Computed values

Compound; Symmetry; System; Functional; Volume [Å³/atom]; observed
Al1 In3 P2 Sb2; Cm; -; HSE; 28.4; -
Cr5 Ga2 Ti1; P4̄m2; -; SOGGA11; 13.4; -
Cu1 Ru3 Si2; P4/mmm; -; r²SCAN; 12.5; -
In3 La4 Ni1; Pmm2; -; PET-OMat-S (machine-learned potential); 30.5; -
ordered GaP₀.₅As₀.₅; P3m1; -; MS-PBEl; 21.9; -
ordered Mg₀.₆Hg₀.₄Se; R3m; -; r²SCAN; 27.6; -
Cr4 Ru1; I4/m; +1% biaxial strain in the (001) plane; HSE; 11.8; -
O7 Sb2 Zn2; C2/m; -; r2SCAN-L; 14.3; -
C1 Ga1 Hf2; R3̄m; -; optB86b-vdW; 16.0; -
Ag1 Cd2 In1 S4; I4̄2m; at 6 GPa; r2SCAN+rVV10; 22.8; -
Sb₂OS₂ (antimony oxysulfide); Cmc2₁; -; BEEF-vdW; 22.5; Sb2OS2 (P-1): volume 22.01 Å³/atom (diffraction)
Ba1 In2 Mg6; P4/mmm; -; HSE; 26.9; -
Ca4Cu4SbAs3; I4mm; at 20 GPa; r2SCAN+D4; 16.6; -
Al1 Fe2; I4/mcm; -; SevenNet-l3i5 (machine-learned potential); 13.2; -
Al1 As2 Ga3 P2; P3m1; +2.4% uniaxial strain along [1-100]; optB88-vdW; 22.4; -
VNO5; P4/nmm; -; r2SCAN+D3(BJ); 10.2; -
As1 Ca4 Cl1 Se2; I4/mmm; -; PBE0; 26.2; -
PtSeO4; I-4; -; MACE-MPA-0 (machine-learned potential); 14.9; -
As3 Ga7 N2 P2; R3m; +1.5% biaxial strain in the (0001) plane; PET-OMat-S (machine-learned potential); 19.8; -
Pb5SeTe4; C2/m; +1% biaxial strain in the (010) plane; r²SCAN; 34.2; -
ordered K₁.₇₅Na₀.₂₅Se; P4̄3m; -; GGA-PBEsol; 35.5; -
ZnSiAs2; R3m; at 4.5 GPa; PET-OMat-S (machine-learned potential); 21.2; -
rock-salt indium phosphide; -; -; PET-OMAD-S (machine-learned potential); 20.4; InP (F-43m): volume 25.03 Å³/atom (diffraction)
Cu1 Lu3 O6; P1̄; +2% uniaxial strain along [100]; r²SCAN; 12.3; -
cinnabar (mercury sulfide); -; -; rVV10; 25.3; volume 23.55 Å³/atom (diffraction)
Ni1 Sn1; Pmmn; -; SCAN+rVV10; 16.2; Ni1 Sn1 (P63/mmc): volume 18.18 Å³/atom (diffraction)
Al4 Pt1 Rh3; Pmmm; -; HSE12; 13.4; -
MoWTi2Si4; Pmm2; -; SevenNet-l3i5 (machine-learned potential); 14.9; -
Al5 Co1 Ni4; P4/mmm; -; GGA-PBEsol; 11.6; -
Ag2 Hg1 S1 Te3 Zr1; Cm; -; PET-OMAD-S (machine-learned potential); 30.1; -
Ag4 As2 Ca1; R3̄m; -; TM; 19.1; -
Nb1 Rh1; P4/mmm; -; HISS; 15.3; volume 15.38 Å³/atom (diffraction)